DFT results

vdW-DF-cx run on YInO3 (P63cm) finished: computed largest gap near EF = 2.197 eV, computed gap between the highest occupied and lowest unoccupied levels = 2.197 eV [expt.: band gap = 3.8 eV (powder, diffuse reflectance edge)]
AM05 run on Cd3Zn2SSe4 (#8), neutral Zn interstitial, calculated in a cell of 30 atoms finished: computed largest gap near EF = 0.322 eV, computed gap between the highest occupied and lowest unoccupied levels = 0.322 eV
DFT (PBEsol) run on calcium metagermanate perovskite (#62), Zn-for-Ca substitution, 12.5% Zn-doped finished: computed largest gap near EF = 2.298 eV, computed gap between the highest occupied and lowest unoccupied levels = 2.298 eV
LC-ωPBE+SOC run on In2Ga5Sb7 (#8), As-for-Sb substitution (site 3 of 7), 1-in-21 replacement finished: computed largest gap near EF = 4.598 eV, computed gap between the highest occupied and lowest unoccupied levels = 4.598 eV
DSH run on Bi2Ti4O11 (bismuth tetratitanate) (#2) finished: computed largest gap near EF = 4.396 eV, computed gap between the highest occupied and lowest unoccupied levels = 4.396 eV [expt.: Bi2Ti4O11 (monoclinic, C2/c): optical gap = 3.24 eV (powder, UV-Vis diffuse reflectance)]
hybrid DFT (HSE06) run on Sc2CdSe4 (I41/amd), Hf substituting for Sc, 1 in 8 finished: computed largest gap near EF = 1.213 eV
HSE12s run on Pb4S3Se (P-1), As substituting for Se, 1 in 4 finished: computed largest gap near EF = 0.355 eV, computed gap between the highest occupied and lowest unoccupied levels = 0.000 eV
hybrid DFT (HSE06) run on rocksalt calcia, Sb-for-Ca substitution, 1-in-16 replacement (remark: doubtful: a missing or small moment may come from starting with too little spin, or none) finished: computed largest gap near EF = 3.957 eV, computed gap between the highest occupied and lowest unoccupied levels = 0.000 eV [expt.: undoped CaO (rock-salt, Fm-3m): band gap = 7.09 eV]
DFT (r2SCAN) run on ferroelectric lithium tantalate (#161), vanadium-for-Ta substitution, 1-in-14 replacement finished: computed largest gap near EF = 3.148 eV, computed gap between the highest occupied and lowest unoccupied levels = 3.148 eV [expt.: undoped LiTaO3 (R3c): band gap = 4.53 eV (powder, diffuse reflectance)]
hybrid DFT (HSE06) run on Sc2In3N5 (#160), neutral Sc vacancy defect (site 2 of 2), calculated in a cell of 30 atoms (remark: doubtful: the k-mesh, or the interpolation on it, may be too coarse) finished: computed largest gap near EF = 0.344 eV, computed gap between the highest occupied and lowest unoccupied levels = 0.344 eV
hybrid DFT (HSE06) run on MgAu2O4 (#15), neutral antisite Mg on the Au sublattice, calculated in a cell of 28 atoms (remark: doubtful: a hybrid seldom loses a moment, so this one has probably kept a false state from its start) finished: computed largest gap near EF = 2.749 eV, computed gap between the highest occupied and lowest unoccupied levels = 0.000 eV, total spin moment ms of the cell = 0.000 Bohr magnetons, highest spin magnetic moment among all atomic sites = 0.089 Bohr magnetons
DD-RSH-CAM run on ZnIn2SiO6 (R-3), Ge substituting for Si, 1 in 4 finished: computed largest gap near EF = 4.357 eV, computed gap between the highest occupied and lowest unoccupied levels = 4.357 eV
hybrid DFT (HSE06) run on ScGa3Al3N7 (#8) finished: computed largest gap near EF = 4.018 eV, computed gap between the highest occupied and lowest unoccupied levels = 4.018 eV
DFT (r2SCAN) run on Rb2CdSnTe4 (#121) finished: computed largest gap near EF = 1.180 eV, computed gap between the highest occupied and lowest unoccupied levels = 1.180 eV
hybrid DFT (HSE06) run on Cd6HgSe3Te4 (#44), Sb-for-Te substitution (site 1 of 4), 1-in-8 replacement (remark: doubtful) finished: computed largest gap near EF = 0.738 eV
DFT (LDA) run on InSb2S4F, Mg substituting for Sb (5-fold site) in a sheet, 1 in 8 finished: computed largest gap near EF = 1.358 eV, computed gap between the highest occupied and lowest unoccupied levels = 0.000 eV